Li₂CrO₄ in R-3
functional: DFT-r2SCAN
volume: 12 Å³/atom
measured: volume 12.68 Å³/atom (diffraction)